According to DFT (PBE), BiAuLi2 (F-43m, #216) has a cell volume per atom of 19.7 Å³ per atom. Measurements on BiAuLi2 (F-43m) find a volume of 18.38 Å³/atom (diffraction).
At the DFT (r2SCAN) level, Ga3Mn2 (I4/mmm, #139) shows a cell volume per atom of 14.5 Å³ per atom.
According to r2SCAN+D4, C6O2Cl6 (P-1, #2) has a cell volume per atom of 18.6 Å³ per atom.
According to DFT (PBE), CdB2S4 (I-4, #82) has a cell volume per atom of 17.4 Å³ per atom.